DFT results

Within r²SCAN, Y-123 (yttrium barium copper oxide) (remark: may be too low, without LO-TO splitting) is found to have a highest phonon frequency ω_max of 578 cm^-1.
Mg2ZnSe2S (Cmc21) was studied in r²SCAN, where its highest phonon frequency ω_max equals 377 cm^-1, its highest LO phonon frequency at Γ equals 377 cm^-1, its phonon band center equals 196 cm^-1, its first-moment Debye temperature equals 376 K, its maximum phonon gap width Δω_max equals 14 cm^-1 and its ZPVE equals 36.5 meV/atom.
AsFMgSr (P4/nmm, tetragonal) was studied in r²SCAN, where its highest phonon frequency ω_max equals 373 cm^-1, its highest LO phonon frequency at Γ equals 351 cm^-1, its phonon band center equals 190 cm^-1, its first-moment Debye temperature equals 365 K, its maximum phonon gap width Δω_max equals 14 cm^-1 and its ZPVE equals 35.4 meV/atom.
Within r²SCAN, NiP₂Zr₂ (P6₃/mmc, hexagonal) is found to have a highest phonon frequency ω_max of 443 cm^-1, a phonon band center of 243 cm^-1, a first-moment Debye temperature of 465 K, a maximum phonon gap width Δω_max of 61 cm^-1, a ZPVE of 45.1 meV/atom and a cV(298 K) of 0.362 kJ/(kg K).
Within r²SCAN+rVV10, MgHgSe2 (Pmn21) is found to have a highest phonon frequency ω_max of 315 cm^-1, a highest LO phonon frequency at Γ of 315 cm^-1, a phonon band center of 147 cm^-1, a first-moment Debye temperature of 281 K, a maximum phonon gap width Δω_max of 91 cm^-1 and a ZPVE of 27.3 meV/atom.
half-Heusler PdSbSc (F4̄3m, cubic) was studied in r²SCAN, where its highest phonon frequency ω_max equals 250 cm^-1, its highest LO phonon frequency at Γ equals 230 cm^-1, its phonon band center equals 158 cm^-1, its first-moment Debye temperature equals 304 K, its maximum phonon gap width Δω_max equals 28 cm^-1 and its ZPVE equals 29.4 meV/atom.
Ca₂O₆ScTa (P2₁/m, monoclinic) was studied in r²SCAN, where its highest phonon frequency ω_max equals 828 cm^-1, its phonon band center equals 340 cm^-1, its first-moment Debye temperature equals 652 K, its maximum phonon gap width Δω_max equals 109 cm^-1, its ZPVE equals 63.2 meV/atom and its cV(298 K) equals 0.487 kJ/(kg K).
BiInPd₂Zr₂ (I4̄2d, tetragonal) was studied in r²SCAN, where its highest phonon frequency ω_max equals 206 cm^-1, its highest LO phonon frequency at Γ equals 206 cm^-1, its phonon band center equals 141 cm^-1, its first-moment Debye temperature equals 270 K, its maximum phonon gap width Δω_max equals 7 cm^-1 and its ZPVE equals 26.2 meV/atom.
nickel pyrovanadate (P2₁/c, monoclinic) was studied in r²SCAN+U, where its highest phonon frequency ω_max equals 995 cm^-1, its highest LO phonon frequency at Γ equals 995 cm^-1, its phonon band center equals 403 cm^-1, its first-moment Debye temperature equals 773 K, its maximum phonon gap width Δω_max equals 102 cm^-1 and its ZPVE equals 75.0 meV/atom.
Within r²SCAN, N₃Ti₄ (Cmmm, orthorhombic) is found to have a highest phonon frequency ω_max of 637 cm^-1, a phonon band center of 390 cm^-1, a first-moment Debye temperature of 747 K, a maximum phonon gap width Δω_max of 94 cm^-1, a ZPVE of 72.4 meV/atom and a cV(298 K) of 0.553 kJ/(kg K).
Within r²SCAN, In3AlP4 (P-43m) is found to have a highest phonon frequency ω_max of 424 cm^-1, a highest LO phonon frequency at Γ of 418 cm^-1, a phonon band center of 230 cm^-1, a first-moment Debye temperature of 441 K, a maximum phonon gap width Δω_max of 66 cm^-1 and a ZPVE of 42.8 meV/atom.
magnesium metasilicate (Pbcn, orthorhombic) was studied in r²SCAN, where its highest phonon frequency ω_max equals 1158 cm^-1, its phonon band center equals 496 cm^-1, its first-moment Debye temperature equals 952 K, its maximum phonon gap width Δω_max equals 138 cm^-1, its ZPVE equals 92.3 meV/atom and its cV(298 K) equals 0.803 kJ/(kg K). Experiment gives MgSiO3 (Pbca) a Debye temperature of 732 K (single crystal, from elastic constants, mean sound speed from measured single-crystal elastic constants).
Na4Ga3Ge3O12I (P-43n) was studied in r²SCAN, where its highest phonon frequency ω_max equals 891 cm^-1, its phonon band center equals 353 cm^-1, its first-moment Debye temperature equals 677 K, its maximum phonon gap width Δω_max equals 192 cm^-1, its ZPVE equals 65.7 meV/atom and its cV(298 K) equals 0.523 kJ/(kg K).
Nd3MnAlS7 (P63) was studied in r²SCAN, where its highest phonon frequency ω_max equals 492 cm^-1, its highest LO phonon frequency at Γ equals 491 cm^-1, its phonon band center equals 203 cm^-1, its first-moment Debye temperature equals 390 K, its maximum phonon gap width Δω_max equals 66 cm^-1 and its ZPVE equals 37.8 meV/atom.
B₃H₁₂RbSr (Pna2₁, orthorhombic) was studied in r²SCAN, where its highest phonon frequency ω_max equals 2480 cm^-1 and its highest LO phonon frequency at Γ equals 2480 cm^-1.
AuK₂Sb (Cmcm, orthorhombic) was studied in r²SCAN+rVV10, where its highest phonon frequency ω_max equals 191 cm^-1, its highest LO phonon frequency at Γ equals 191 cm^-1, its phonon band center equals 93 cm^-1, its first-moment Debye temperature equals 178 K, its maximum phonon gap width Δω_max equals 0 cm^-1 and its ZPVE equals 17.2 meV/atom.
Mg2Ga2Se3S2 (P-3m1) was studied in r²SCAN+rVV10, where its highest phonon frequency ω_max equals 454 cm^-1, its phonon band center equals 194 cm^-1, its first-moment Debye temperature equals 373 K, its maximum phonon gap width Δω_max equals 73 cm^-1, its ZPVE equals 36.2 meV/atom and its cV(298 K) equals 0.421 kJ/(kg K).
Within r²SCAN, NH4CsF2 (Pnma) is found to have a highest phonon frequency ω_max of 3269 cm^-1, a highest LO phonon frequency at Γ of 3269 cm^-1, a phonon band center of 987 cm^-1, a first-moment Debye temperature of 1893 K, a maximum phonon gap width Δω_max of 1022 cm^-1 and a ZPVE of 183.5 meV/atom.
Within r²SCAN+rVV10, Ag₂BaSe₄Si (I222, orthorhombic) is found to have a highest phonon frequency ω_max of 429 cm^-1, a highest LO phonon frequency at Γ of 429 cm^-1, a phonon band center of 143 cm^-1, a first-moment Debye temperature of 275 K, a maximum phonon gap width Δω_max of 173 cm^-1 and a ZPVE of 26.6 meV/atom.
Pb₇SnTe₈ (Fm3̄m, cubic) was studied in r²SCAN+rVV10, where its highest phonon frequency ω_max equals 124 cm^-1, its highest LO phonon frequency at Γ equals 120 cm^-1, its phonon band center equals 70 cm^-1, its first-moment Debye temperature equals 133 K, its maximum phonon gap width Δω_max equals 0 cm^-1 and its ZPVE equals 12.9 meV/atom.
bismuth vanadate (Pbcn, orthorhombic) was studied in r²SCAN, where its highest phonon frequency ω_max equals 905 cm^-1, its highest LO phonon frequency at Γ equals 901 cm^-1, its phonon band center equals 351 cm^-1, its first-moment Debye temperature equals 674 K, its maximum phonon gap width Δω_max equals 143 cm^-1 and its ZPVE equals 65.3 meV/atom.
K3NpO4(O2) (P21/c) was studied in r²SCAN, where its highest phonon frequency ω_max equals 887 cm^-1, its phonon band center equals 276 cm^-1, its first-moment Debye temperature equals 529 K, its maximum phonon gap width Δω_max equals 90 cm^-1, its ZPVE equals 51.3 meV/atom and its cV(298 K) equals 0.463 kJ/(kg K).
CaMnSb2 (P4/nmm) was studied in r²SCAN+rVV10 (remark: has imaginary modes; may be too low, without LO-TO splitting), where its highest phonon frequency ω_max equals 219 cm^-1.
NiPt₂Se₆ (C2/m, monoclinic) was studied in r²SCAN+rVV10 (remark: may be too low, without LO-TO splitting), where its highest phonon frequency ω_max equals 288 cm^-1.